Simulation summary

crystal  space group  method  result  observed
silver niobate  Pbcm  optB86b-vdW  lattice constant a 5.566 Å; lattice constant b 5.637 Å; lattice constant c 15.611 Å  a = 5.546, b = 5.603, c = 15.636 Å (292 K, diffraction, on the paper's own axes)
B1 silver chloride  -  r2SCAN+rVV10  isotropic shear modulus 8.50 GPa; isotropic Young's modulus 24.3 GPa; isotropic Poisson's ratio 0.427; elastic constant C11 81.2 GPa; elastic constant C12 42.8 GPa; elastic constant C13 42.8 GPa  shear modulus = 7.1 GPa, Young's modulus = 19.99 GPa (single crystal), Poisson's ratio = 0.413 (rock salt, 300 K, Hill average of single-crystal constants, ultrasonic pulse), C11 = 60.1 GPa (NaCl type, single crystal, 298 K), C12 = 36.1 GPa (single crystal)
LaRu4P12  Im-3  rev-vdW-DF2  isotropic shear modulus 102 GPa; isotropic Young's modulus 254 GPa; isotropic Poisson's ratio 0.245; elastic constant C11 301 GPa; elastic constant C12 98.9 GPa; elastic constant C13 98.9 GPa  -
Cs₂W₃O₉(TeO₃)  P6₃  r2SCAN+D3  isotropic shear modulus 32.6 GPa; isotropic Young's modulus 82.9 GPa; isotropic Poisson's ratio 0.273; elastic constant C11 164 GPa; elastic constant C12 65.5 GPa; elastic constant C13 32.4 GPa  -